[TASK] Be1 Hg5 Te6 [P3m1, #156]: calculated smallest direct gap = 0.206 eV
[GGA-PBEsol] RuCo2CuAl4 [I4/mmm], +0.75% biaxial strain in the (001) plane: density of states within about 0.2 eV of the Fermi level = 0.425 states/eV per atom, energy relative to the unstrained cell = 0.931 meV/atom, mean in-plane stress, positive in tension = 1.574 GPa
[HSE] ScCr2AlO6 [R3], +1.6% uniaxial strain along [0001]: magnetic moment = 0.60 μB per atom
[PET-OMat-S (machine-learned potential)] Cr1 Mn8 V1 Zr6 [I4/mmm, #139]: volume = 15.2 Å³ per atom
[revM06] tin diselenide [R-3m, #166]: calculated band gap = 2.42 eV; vs experimental value: SnSe2 (phase not stated): band gap 1.0 eV (single crystal, indirect, forbidden transitions, optical absorption)
[GGA-PBEsol] Mn1 Ni5 [P-62m, #189], -1.5% biaxial strain in the (0001) plane: volume = 10.4 Å³ per atom
[r²SCAN] Fe2 Ge2 Yb1 [I4/mmm, #139], spins alternating (001) planes: lattice constant a = 3.884 Å, density = 8.632 g/cm³, mean distance to the nearest neighbour = 2.558 Å; vs experimental value: Fe2 Ge2 Yb1 (I4/mmm): a = 3.936, c = 10.455 Å (powder XRD)
[optB88-vdW] Mn2 P2 Zr1 [I4/mmm, #139]: density of states within about 0.2 eV of the Fermi level = 0.796 states/eV per atom
[HSE] Am1 As1 [R-3m, #166] (remark: not the ground state): magnetic moment = 0.00 μB per atom
[HSE] NaAuTeSe2 [C2/c]: electron effective mass = 0.28 electron masses
[r²SCAN] Ir2 Pu1 Si2 [P4/nmm, #129], +0.75% uniaxial strain along [110] (remark: not the ground state): density of states within about 0.2 eV of the Fermi level = 0.731 states/eV per atom, spin polarisation near the Fermi level = 33.81 %, largest spin moment on one atom = 4.833 μB, energy relative to the unstrained cell = 0.600 meV/atom, uniaxial stress, positive in tension = 1.431 GPa
[r²SCAN] Ag2 Al5 Cu1 [Cmmm, #65]: lattice constant a = 5.563 Å, lattice constant b = 15.85 Å, lattice constant c = 2.835 Å, density = 5.505 g/cm³, mean distance to the nearest neighbour = 2.744 Å, shortest distance from Al to its first shell of neighbours = 2.727 Å
[HSE] In3Ga4PAs6 [R3m]: calculated band gap = 0.61 eV
[PET-OMat-S (machine-learned potential)] Al3 Cu1 Pt1 Ru1 [Cmmm, #65]: volume = 13.9 Å³ per atom
[HSE] LiCaBN2 [I-4m2]: electron effective mass = 0.54 electron masses
[r²SCAN-L] F1 H11 La4 [Cm, #8] (remark: doubtful: it includes the strain energy of another functional's geometry): formation energy = -0.99 eV per atom